Calculated properties

compound	space group	system	measured	functional	remark	result
In2O3	No. 62	-	In2O3 (phase not stated): density 7.179 g/cm³ (cubic)	GGA-PBE	-	mass density 7.213 g cm⁻³; average nearest-neighbor distance 2.139 Å; lattice parameter a 5.867 Å; b 3.251 Å; cell length c 13.40 Å; minimum In–neighbor distance d_min 2.116 Å
Ag4AsF	R-3m	-	-	GGA-PBEsol	-	mass density 8.752 g cm⁻³; average nearest-neighbor distance 2.460 Å; lattice parameter a 4.753 Å; cell length c 15.29 Å; mean radius of the first coordination shell around the silver site 2.899 Å
Rb2TaNbO6	No. 25	-	-	r²SCAN	-	mass density 6.632 g cm⁻³; average nearest-neighbor distance 2.095 Å; lattice parameter a 4.006 Å; b 5.801 Å; cell length c 5.827 Å; mean radius of the first coordination shell around the rubidium site 2.868 Å
rock-salt PbSe	-	-	density 8.15 g/cm³ (300 K), a = 6.127 Å (NaCl type, 300 K)	GGA-PBEsol	-	mass density 8.365 g cm⁻³; average nearest-neighbor distance 3.051 Å; lattice parameter a 6.102 Å; average distance from the Pb site to its 6 nearest neighbors 3.051 Å
CoPtAl	No. 156	-	-	GGA-PBEsol	-	mass density 11.92 g cm⁻³; average nearest-neighbor distance 2.474 Å; lattice parameter a 2.738 Å; cell length c 6.031 Å; average distance from the Al site to its 12 nearest neighbors 2.622 Å
VMoN2	No. 166	-	-	GGA-PBE	doubtful	mass density 7.696 g cm⁻³; average nearest-neighbor distance 2.088 Å; lattice parameter a 2.937 Å; cell length c 15.15 Å; average distance from the V site to its 6 nearest neighbors 2.060 Å
WZr3Te8	No. 44	-	-	rev-vdW-DF2	-	mass density 7.050 g cm⁻³; average nearest-neighbor distance 2.848 Å; lattice parameter a 3.790 Å; b 27.85 Å; cell length c 6.598 Å; average distance from the Zr site to its 6 nearest neighbors 2.903 Å
Cd4S3Se	No. 156	-	-	GGA-PBE	-	mass density 4.804 g cm⁻³; average nearest-neighbor distance 2.582 Å; lattice parameter a 4.242 Å; cell length c 13.86 Å; average distance from the Cd site to its 4 nearest neighbors 2.599 Å
LiMgP	No. 129	-	-	GGA-PBE	-	mass density 1.821 g cm⁻³; average nearest-neighbor distance 2.515 Å; lattice parameter a 4.196 Å; cell length c 6.445 Å; average distance from the Mg site to its 4 nearest neighbors 2.585 Å
Nb4BPTe2	P-3m1	-	-	GGA-PBE	-	mass density 7.621 g cm⁻³; average nearest-neighbor distance 2.518 Å; lattice parameter a 3.616 Å; cell length c 12.86 Å; average distance from the Te site to its 6 nearest neighbors 2.940 Å
Zr5Sn3	No. 193	-	a = 8.461, c = 5.777 Å (hexagonal Mn5Si3-type, powder XRD Rietveld refinement)	r²SCAN	-	mass density 7.403 g cm⁻³; average nearest-neighbor distance 2.915 Å; lattice parameter a 8.517 Å; cell length c 5.800 Å; mean radius of the first coordination shell around the zirconium site 3.006 Å
WSi2	Fm-3m	-	WSi2 (MoSi2 type (C11b), I4/mmm): density 9.75 g/cm³ (X-ray density)	GGA-PBE	-	mass density 7.801 g cm⁻³; average nearest-neighbor distance 2.550 Å; lattice parameter a 5.890 Å; minimum W–neighbor distance d_min 2.550 Å
HfSn2TiO8	C2/m	-	-	GGA-PBEsol	-	mass density 6.945 g cm⁻³; average nearest-neighbor distance 2.004 Å; lattice parameter a 9.486 Å; b 6.262 Å; cell length c 4.764 Å; cell angle beta (conventional cell) 90.28 deg
Ni7Au	Fm-3m	-	-	GGA-PBEsol	-	mass density 11.18 g cm⁻³; average nearest-neighbor distance 2.518 Å; lattice parameter a 7.121 Å; average distance from the Au site to its 12 nearest neighbors 2.518 Å
BaHfS3	P4mm	-	-	GGA-PBEsol	-	mass density 5.675 g cm⁻³; average nearest-neighbor distance 2.664 Å; lattice parameter a 4.940 Å; cell length c 4.941 Å; average distance from the Ba site to its 4 nearest neighbors 3.472 Å
BAlN2	P-6m2	-	-	GGA-PBE	-	mass density 2.672 g cm⁻³; average nearest-neighbor distance 1.674 Å; lattice parameter a 2.899 Å; cell length c 5.617 Å; average distance from the B site to its 5 nearest neighbors 2.128 Å
YIn2N3	No. 71	-	-	GGA-PBE	-	mass density 7.314 g cm⁻³; average nearest-neighbor distance 2.352 Å; lattice parameter a 3.384 Å; b 4.857 Å; cell length c 9.960 Å; average distance from the In site to its 6 nearest neighbors 2.381 Å
RbNaMg2F6	No. 123	-	-	GGA-PBEsol	-	mass density 3.577 g cm⁻³; average nearest-neighbor distance 2.137 Å; lattice parameter a 3.978 Å; cell length c 7.951 Å; average distance from the Na site to its 12 nearest neighbors 2.769 Å
A15 V3As	-	-	a = 4.743 Å (A15)	GGA-PBE	-	mass density 7.136 g cm⁻³; average nearest-neighbor distance 2.436 Å; lattice parameter a 4.733 Å; average distance from the As site to its 12 nearest neighbors 2.646 Å
1T-HfS2	P-3m1	-	density 6.03 g/cm³, a = 3.635, c = 5.856 Å	PBE+D3(BJ)	-	mass density 6.242 g cm⁻³; average nearest-neighbor distance 2.536 Å; lattice parameter a 3.598 Å; cell length c 5.755 Å; average distance from the S site to its 3 nearest neighbors 2.536 Å
AgNbO3	No. 161	-	AgNbO3 (perovskite type): density 6.782 g/cm³ (X-ray cell volume)	GGA-PBEsol	-	mass density 6.884 g cm⁻³; average nearest-neighbor distance 1.993 Å; lattice parameter a 5.479 Å; cell length c 13.85 Å; average distance from the Ag site to its 6 nearest neighbors 2.544 Å
KZnAs	No. 186	-	-	GGA-PBEsol	-	mass density 3.474 g cm⁻³; average nearest-neighbor distance 2.712 Å; lattice parameter a 4.206 Å; cell length c 11.19 Å; average distance from the Zn site to its 3 nearest neighbors 2.435 Å
RbYOTe	No. 25	-	-	GGA-PBEsol	-	mass density 4.047 g cm⁻³; average nearest-neighbor distance 2.537 Å; lattice parameter a 3.880 Å; b 5.334 Å; cell length c 6.303 Å; average distance from the Te site to its 2 nearest neighbors 2.947 Å
Ge2SSe	No. 129	-	-	r²SCAN	-	mass density 4.739 g cm⁻³; average nearest-neighbor distance 2.466 Å; lattice parameter a 3.938 Å; cell length c 11.58 Å; average distance from the Ge site to its 6 nearest neighbors 2.823 Å
Al2PSb	No. 160	-	-	GGA-PBE	-	mass density 3.395 g cm⁻³; average nearest-neighbor distance 2.468 Å; lattice parameter a 4.142 Å; cell length c 20.41 Å; average distance from the Sb site to its 4 nearest neighbors 2.629 Å
La4InSnSi4	No. 83	-	-	GGA-PBE	-	mass density 5.855 g cm⁻³; average nearest-neighbor distance 2.826 Å; lattice parameter a 7.574 Å; cell length c 4.457 Å; mean radius of the first coordination shell around the silicon site 2.385 Å
Bi2PbZrO6	No. 25	-	-	GGA-PBEsol	-	mass density 7.862 g cm⁻³; average nearest-neighbor distance 2.136 Å; lattice parameter a 3.727 Å; b 7.824 Å; cell length c 5.885 Å; average distance from the Zr site to its 5 nearest neighbors 2.041 Å
RbPb2O6I	No. 225	-	-	GGA-PBE	-	mass density 7.067 g cm⁻³; average nearest-neighbor distance 2.205 Å; lattice parameter a 8.791 Å; average distance from the Rb site to its 6 nearest neighbors 2.494 Å
LaAgV2O6	No. 123	-	-	GGA-PBE	-	mass density 6.465 g cm⁻³; average nearest-neighbor distance 2.065 Å; lattice parameter a 3.847 Å; cell length c 7.716 Å; average distance from the V site to its 6 nearest neighbors 1.932 Å
PtS2	No. 164	-	density 7.66 g/cm³ (298 K), a = 3.544, c = 5.029 Å (CdI2 type)	PBE+D3(BJ)	-	mass density 8.315 g cm⁻³; average nearest-neighbor distance 2.392 Å; lattice parameter a 3.579 Å; cell length c 4.665 Å; average distance from the S site to its 3 nearest neighbors 2.392 Å
CdCuGa4O8	No. 216	-	-	GGA-PBEsol	-	mass density 6.302 g cm⁻³; average nearest-neighbor distance 2.002 Å; lattice parameter a 8.501 Å; average distance from the Cu site to its 4 nearest neighbors 2.015 Å
hexagonal-diamond Ge	-	relaxed from the hexagonal diamond structure	Ge (P63/mmc): a = 3.986, c = 6.577 Å (nanostructure, synchrotron X-ray diffraction); Ge (cubic, Fd-3m): density 5.323 g/cm³ (298 K)	GGA-PBE	-	mass density 5.033 g cm⁻³; average nearest-neighbor distance 2.493 Å; lattice parameter a 4.065 Å; cell length c 6.696 Å; minimum Ge–neighbor distance d_min 2.493 Å